First-principles data

crystal & symmetry & system & method & remark & result & experiment \\
\hline
Fe & Fm$\bar{3}$m & - & DFT (PBEsol) & - & V/N 9.9 Å³ per atom & volume = 11.58 Å³/atom (diffraction) \\
MgNiO$_2$ & P$\bar{3}$m1 & - & DFT (PBE) & doubtful & net magnetization 0.33 μB/atom & - \\
TaNbC & P3m1 & - & PW91 & - & DOS(E$_F$) 0.254 states/eV per atom & - \\
NaYAsBr & P4/mmm & -2% biaxial strain in the (001) plane & optB88-vdW & - & calculated band gap 0.00 eV & - \\